Calculated properties

## ordered Ta$_{0.5}$Nb$_{0.5}$N [P-3m1], neutral vacancy on the Ta sublattice, vs. pure elements, 32 atoms/cell
PET-OMat-S (machine-learned potential) results
ΔE$_f$: 0.99 eV

## ordered Ga$_{0.5}$Al$_{0.5}$Sb$_{0.5}$As$_{0.5}$(11-20) surface [R3m], slab thickness = 8.3 Å
DFT (r2SCAN) results
electron affinity χ: 4.02 eV

## alpha-PbF2 [Pnma], (010) surface, 7.7 Å film
DFT (PBEsol) results
average nearest-neighbor distance ⟨d$_{NN}$⟩: 2.325 Å
distance between the top and bottom atomic planes of the slab: 6.187 Å
minimum interatomic distance: 2.266 Å

## ScSi$_2$TaO$_8$ [I-4m2], neutral vacancy on the O sublattice (site 1 of 2), vs. pure elements, 36 atoms/cell
DFT (PBE) results
ΔE$_f$: 5.48 eV

## ScAlInN$_3$ [Cc]
vdW-DF-cx results
effective mass of electrons: 0.34 m₀

## Ga2AlBN4 [Pm], neutral Al-on-Ga antisite (site 2 of 2), 32-atom cell, from the pure elements
DFT (LDA) results
remark: doubtful: it includes the strain energy of another functional's geometry
ΔE$_f$: -1.86 eV

## ordered MgSn$_{0.5}$Si$_{0.5}$N$_2$(100) surface [I-4], slab thickness = 9.5 Å
DFT (LDA) results
electron work function: 5.69 eV

## löllingite (iron diarsenide), (010) surface plane, slab thickness = 15.0 Å
DFT (PBE) results
remark: doubtful
surface energy per unit area: 1.28 J/m^2

## KI [Pm-3m], (110) surface, 12.3 Å film
PBE0@PBE results
ionization energy: 6.12 eV
observed: KI (Fm-3m): ionisation energy 7.19 eV (photoelectric threshold)

## InGaN2 [P3m1]
DFT (PBEsol) results
computed E$_{gap}$: 0.33 eV
observed: In0.5Ga0.5N (alloy, wurtzite, P63mc): band gap 1.75 eV (film, 295 K, optical absorption)

## TaWGe$_2$Si$_2$ [Amm2]
DFT (r2SCAN) results
remark: doubtful: it includes the strain energy of another functional's geometry
ΔH$_f$: -0.16 eV per atom

## TiVSi$_4$ [P2/c]
DFT (PBE) results
unit-cell parameter a: 4.695 Å
cell length b: 8.450 Å
c: 4.697 Å
theoretical density: 4.344 g cm⁻³
average nearest-neighbor distance ⟨d$_{NN}$⟩: 2.489 Å
lattice angle β of the conventional cell: 120.0 deg